When the Al<sub>6</sub>Ga<sub>2</sub>Fe (10-10) surface (space group #189) (thickness t = 18.2 Å) is calculated with DFT-LDA, the calculated band gap is 0.00 eV.
When the (001) surface of Cu3ZnAl2 (space group Imma) (6.3 Å film) is calculated with HSE, the calculated band gap is 0.00 eV.
When a slab cut parallel to the (101) plane of Mn<sub>2</sub>WTa<sub>3</sub> (thickness ≈ 12 Å, indexed as {310} in the underlying cubic cell, Cr substituted for the outermost Mn) is calculated with HISS, the calculated band gap is 0.00 eV.
When the Zn<sub>3</sub>AuMg<sub>4</sub> (10-10) surface (space group #166) (thickness t = 6.6 Å) is calculated with HSE03, the calculated band gap is 0.00 eV.
When the (001) surface of LaRhSi2 (space group Cmcm) (4.2 Å film) is calculated with rev-vdW-DF2, the calculated band gap is 0.00 eV. In the lab, bulk LaRhSi2 (oC16 (CeNiSi2 type), Cmcm) shows a band gap of 0 eV (a metal, no gap).
We ran optB88-vdW on β-CuRbC<sub>2</sub> and found that its calculated band gap is 2.01 eV.
When the Ga<sub>3</sub>PdSr<sub>2</sub> (11-20) surface (space group #187) (thickness t = 4.3 Å) is calculated with HSE, the calculated band gap is 0.00 eV.
When the (10-11) surface of NiAu4Sn10 (space group R-3m) (7.9 Å film) is calculated with r²SCAN, the calculated band gap is 0.00 eV.
When the (100) surface of GaB2P3 (space group Imm2) (10.1 Å film) is calculated with HSE, the calculated band gap is 1.30 eV.
When zirconium(IV) telluride (space group #186) is calculated with HSE06+D3(BJ), the calculated band gap is 0.00 eV.
When the HgSbP (11-20) surface (space group #156) (thickness t = 7.7 Å) is calculated with N12-SX, the calculated band gap is 0.71 eV.
We ran HSE on Zr2CrN3 (space group Immm) and found that its calculated band gap is 0.00 eV.
When the (11-20) surface of Li4SrAs2 (space group R-3m) (10.9 Å film) is calculated with mBEEF, the calculated band gap is 1.51 eV.
When the Al<sub>5</sub>Pd<sub>4</sub>Mn (110) surface (space group #123) (thickness t = 8.5 Å) is calculated with HSE, the calculated band gap is 0.00 eV.
When the (100) surface of Ti2Si (space group I4/mcm) (6.1 Å film) is calculated with r²SCAN, the calculated band gap is 0.00 eV.
When the (001) surface of MgRhZn (space group I4/mmm) (13.6 Å film) is calculated with GGA-PBEsol, the calculated band gap is 0.00 eV.
When a slab cut parallel to the (110) plane of CuSc<sub>2</sub>Y (approximately 8 Å thick, indexed in the ordered unit cell, with Li on the outermost Sc sites) is calculated with HISS, the calculated band gap is 0.00 eV.
When the SnPbTe<sub>2</sub> (11-20) surface (space group #166) (thickness t = 4.5 Å) is calculated with HSE, the calculated band gap is 1.45 eV.
When a slab cut parallel to the (100) plane of Bi<sub>2</sub>AuSr (ca. 7 Å thick, in the ordered crystal's own setting) is calculated with r²SCAN, the calculated band gap is 0.00 eV.
When ScY<sub>2</sub>Ge<sub>2</sub> (space group #127) is calculated with r2SCAN+D3(BJ), the calculated band gap is 0.00 eV.
We ran ωB97X on Si5CGe4 (space group I-4) and found that its calculated band gap is 5.43 eV.
When zirconium tungstate (space group #12) is calculated with r2SCAN+D3(BJ), the calculated band gap is 3.88 eV. When ZrW2O8 (P213) is measured, the band gap is 4.0 eV.
We ran GGA-PBEsol on the ThCr2Si2-type Rh<sub>2</sub>BaAs<sub>2</sub> (101) surface (thickness t = 7.7 Å) and found that its calculated band gap is 0.00 eV.
When the (100) surface of Zr5TiC6 (space group C2/m) (13.8 Å film) is calculated with r2SCAN+SOC, the calculated band gap is 0.00 eV.
When GaCuTeS (space group #9) is calculated with TASK, the calculated band gap is 1.37 eV.
We ran HSE on Sc<sub>2</sub>C<sub>3</sub>N<sub>6</sub> (space group #12) and found that its calculated band gap is 2.85 eV.
When NiPdCo<sub>2</sub> (space group #187) is calculated with HISS, the calculated band gap is 0.00 eV.
When PtCoZr<sub>2</sub> (space group #26) is calculated with HSE, the calculated band gap is 0.00 eV.
When a slab cut parallel to the (101) plane of Au<sub>2</sub>LaCa<sub>2</sub> (approximately 8 Å thick, indexed in the ordered unit cell, with Ba on the outermost Ca sites) is calculated with HSE12s, the calculated band gap is 0.00 eV.
We ran rSCAN on a sheet of MgGe2I6 (space group C2/m) (2 layers) and found that its calculated band gap is 2.57 eV.
When the BeMgSe<sub>2</sub> (010) surface (space group #8) (thickness t = 3.8 Å) is calculated with HISS, the calculated band gap is 4.67 eV.
When the Sn<sub>2</sub>In<sub>2</sub>Ag<sub>5</sub> (010) surface (space group #2) (thickness t = 20.3 Å) is calculated with HISS, the calculated band gap is 0.00 eV.